DFT results

Task: estimate the r2SCAN+D4 result for AuSbTe4 [P-3m1].
Answer: theoretical density 7.98 g cm⁻³, E_compound − E_competing phases 40 meV per atom and N(EF) 0.59 per eV per atom

Task: estimate the r²SCAN result for NbS (0001) [P6̄m2].
Answer: work function φ 5.16 eV

Task: estimate the r2SCAN+U result for KMoO₂ [R3̄m] (temperature: 300) (remark: without scattering by spins).
Answer: maximum directional κL at room temperature from the r2SCAN+U phonon Boltzmann transport equation 16.13 W m-1 K-1, average lattice thermal conductivity of the isotopically pure crystal at room temperature (BTE, r2SCAN+U) 13.48 W m-1 K-1, lattice thermal conductivity along the a axis at room temperature from the Boltzmann transport equation with r2SCAN+U 16.13 W m-1 K-1, lattice thermal conductivity along the b axis at room temperature (BTE, r2SCAN+U) 16.13 W m-1 K-1 and c-axis lattice thermal conductivity at room temperature from the Boltzmann transport equation with r2SCAN+U 6.52 W m-1 K-1

Task: estimate the r2SCAN+D4 result for Li₂Ag₄Te₂Se [P3̄m1].
Answer: V/N 22.9 Å³/atom

Task: estimate the r²SCAN result for V₂MoRe [Fm3̄m].
Answer: theoretical density 11.38 g cm⁻³, E_compound − E_competing phases -12 meV per atom, cohesive energy Ec 5.95 eV/atom and N(EF) 0.46 per eV per atom

Q: What does G0W0 with spin-orbit coupling give for spinel CdAl₂S₄ [Fd3̄m]?
A: The calculated bandgap is 4.09 eV.
Measurements on CdAl2S4 (I-4) find an optical gap of 3.94 eV (assuming a direct transition, at 85 K, from optical transmittance and reflectance, on a single crystal).

Task: estimate the r2SCAN+rVV10 result for Y₆Bi₅Te₇ [Pmm2].
Answer: formation energy -1.24 eV/atom

Q: What does r2SCAN+U give for Li₂CrO₃ [C2/m]?
A: The formation energy is -2.22 eV/atom.

Q: What does HSE give for CaBi3Ge3As5O24 [P3] (temperature: 300)?
A: The HSE06 BTE lattice thermal conductivity κL in the best-conducting direction at room temperature is 7.45 W m-1 K-1, the HSE06-BTE average κ_lat at room temperature with no isotope scattering is 5.99 W m-1 K-1, the relative contribution of four-phonon processes to the scattering of heat-carrying modes at room temperature, from the Boltzmann transport equation with HSE06 is 4.8 %, the phonon mean free path at 50% cumulative lattice thermal conductivity at room temperature (BTE, HSE06) is 21.5 nm, the κL along a at room temperature (HSE06, BTE) is 7.45 W m-1 K-1 and the b-axis lattice thermal conductivity at room temperature (HSE06, phonon BTE) is 7.45 W m-1 K-1.

Task: estimate the r²SCAN result for MgTiRuSn [F4̄3m].
Answer: bulk modulus 144 GPa

Q: What does r2SCAN+rVV10 give for the (21̄0) facet of (C₂H₆)(CH₄)(HCl)₂(PCl₂F) [P1̄]?
A: The surface energy is 0.10 J/m2.

Q: What does a learned potential, on a structure that the potential relaxed and DFT didn't give for CaBi2O4 [R-3m]?
A: The volume after relaxation with a machine-learning interatomic potential instead of DFT is 15.74 Å³/atom, the energy of formation ΔEf from a machine-learned interatomic potential at the geometry optimized with that potential rather than DFT is -1.544 eV/atom and the MLIP energy above competing phases (MLIP-relaxed structure, no DFT relaxation) is 290 meV per atom.